First-principles data

Sr-åkermanite (Sr2MgSi2O7) by optB88-vdW -> formation energy per atom -3.2 eV atom⁻¹ [measured: formation enthalpy = -921.74 kcal/mol (298 K)]
scheelite-type KIO4 by DFT (r2SCAN) -> high-frequency dielectric constant 2.63
monoclinic Ag2In2GeSe6 [#9] by LAK -> theoretical direct band gap 1.18 eV [measured: band gap = 1.55 eV (300 K, optical absorption edge)]
green phase BaSm2CuO5 by PBE+D3 -> high-frequency dielectric constant 6.71
α-La2S3 by r²SCAN0 -> volume 25 Å3/atom [measured: volume = 25.78 Å³/atom (diffraction)]
spinel Sn3N4 [Fd-3m] by r²SCAN+D3 -> volume 13 Å3/atom
delta-AlO(OH) [#31] by r²SCAN+D3 -> formation energy per atom -2.5 eV atom⁻¹ [measured: AlO(OH) (boehmite, Cmcm): formation enthalpy = -1000 kJ/mol (298 K)]
Th3P4-type La3Se4 by r²SCAN+rVV10 -> cohesive energy (Ec) 5.68 eV atom⁻¹
LaOs4Sb12 [Im-3] by RPBE -> unit-cell edge length a 9.485 Å [measured: a = 9.303 Å (filled skutterudite)]
orthorhombic ZnGeN2, r²SCAN-relaxed geometry by B3LYP -> theoretical band-gap energy 3.6 eV [measured: band gap = 3.4 eV (direct)]
NaCl-type BaSe by HSEsol -> unit-cell edge length a 6.564 Å [measured: a = 6.593 Å (NaCl type, 298 K)]
trigonal MnBr2 [#164] by vdW-DF-cx (remark: in its own antiferromagnetic order) -> magnetic moment per atom 0.0 Bohr magnetons per atom
columbite-type CaNb2O6 by hybrid DFT (HSE06) -> theoretical direct band gap 5.54 eV
Mn2O3 [Pbca] by r²SCAN+rVV10 -> μ_spin(Mn) 3.31 Bohr magnetons [measured: ordered moment = 3.1 μB (for Mn, 2 K, neutron powder diffraction)]
rock-salt RbI [#225] by rev-vdW-DF2 -> TO phonon wavenumber at the Brillouin zone centre 79.0 cm⁻¹ [measured: zone-centre TO phonon = 9.6 meV, or 77.4 cm⁻¹]
tetragonal AuI [#138] by HSE06+D3 -> theoretical direct band gap 2.79 eV
hexagonal Yb2Ni12P7 [#174] by hybrid DFT (HSE06) -> unit-cell edge length a 8.992 Å, length of lattice vector c 3.623 Å [measured: a = 9.051, c = 3.658 Å (diffraction)]
cubic GaV4S8 by DFT (r2SCAN) -> unit-cell edge length a 9.705 Å [measured: a = 9.661 Å (diffraction)]
hexagonal YAuGe [#186] by r²SCAN+D3 -> volume 21 Å3/atom [measured: volume = 20.52 Å³/atom (diffraction)]
Bi2Ge3O9 [P63/m] by HSEsol -> formation energy per atom -1.6 eV atom⁻¹
cubic PbF2 by vdW-DF3-opt2 -> volume 17 Å3/atom [measured: volume = 17.46 Å³/atom (diffraction)]
tetragonal BiOI [#129] by DFT (r2SCAN) -> unit-cell edge length a 4.007 Å, length of lattice vector c 9.611 Å [measured: a = 3.99, c = 9.14 Å (PbFCl type)]
NiWO4 [P2/c] by DFT (PBEsol) (remark: in its own antiferromagnetic order) -> magnetic moment per atom 0.0 Bohr magnetons per atom
orthorhombic LuCoC2 [#38] by RPBE -> magnetic moment per atom 0.0 Bohr magnetons per atom